Simulation summary

Ba2 Ge3 La2 Si1 (Cm) by HSE06 → volume 29.9 Å³ per atom
Co1 Fe2 Mn3, (010)-oriented film, film thickness ~8 Å, plane indexed on the ordered lattice, Pt replacing the outermost Mn atoms by r²SCAN (remark: doubtful: the cells may be in different spin or electronic states, so their differences needn't come from the stated change) → net magnetic moment 2.28 μB per atom
Cd3 Mg1 S1 Te3 (R3m) by PBEsol → elastic Debye temperature 172.8 K
Bi1 Ca2 O1 Sb1 Sr2 (I4mm), P_Bi center, 1 in every 5 substituted by LDA (remark: doubtful: it includes the strain energy of another functional's geometry) → substitution energy -0.34 eV
Ni3 Pt4 Si8 Ti1 (Pm), neutral Ti_Ni center (site 2 of 3), 32 atoms per supercell by r²SCAN → mean outward shift of the defect site's first shell of neighbours 0.055 Å, largest shift of a host atom 0.166 Å
pyrite-type SiN2 by r²SCAN → lattice constant a 4.440 Å [experiment: a = 4.437 Å]
bridgmanite (MgSiO3) (Pnma), Ti substituting for Mg, 1 in 8 by HSE06 → substitution energy 1.66 eV
Mg3Zn2Sn (P4/mmm), (110) surface, 4.7 Å film by LDA (remark: doubtful) → density of states within about 0.2 eV of the Fermi level 0.284 states/eV per atom
BeCdSSe (P3m1), neutral Be vacancy, 36-atom cell by HSE06 → calculated widest gap near the Fermi level 2.206 eV, calculated gap between filled and empty levels 0.000 eV
Co1 Rb2 S2 (Ibam), P_S center, x_P = 12.5% by r²SCAN (remark: not the ground state) → density of states within about 0.4 eV of the Fermi level 0.144 states/eV per atom, spin polarisation near the Fermi level -36.30 %, net spin moment of the cell 13 μB, largest spin moment on one atom 2.495 μB
Se10 Sn2 Ti1 Zr2 (P3m1), Al_Sn center (site 1 of 2), 1 in every 6 substituted by MS1 (remark: doubtful: it includes the strain energy of another functional's geometry) → substitution energy -0.44 eV
Cl1 I1 Zr1 (C2/m), nanosheet, 1 layer thick by HISS → calculated smallest direct gap 1.424 eV